h-LiMnBO3: calculated and measured properties

Lattice constant a
- calculated, PBE+U: 8.25 Å
- measured: 8.172 Å (diffraction)

Lattice constant c
- calculated, PBE+U: 3.19 Å
- measured: 3.147 Å (diffraction)

Volume
- calculated, DFT-PBEsol: 9.85 Å³/atom
- calculated, r2SCAN+U: 10.06 Å³/atom
- calculated, DFT-r2SCAN: 10.02 Å³/atom
- calculated, PBE+U: 10.45 Å³/atom
- calculated, DFT-PBE: 10.24 Å³/atom
- measured: 10.11 Å³/atom (diffraction)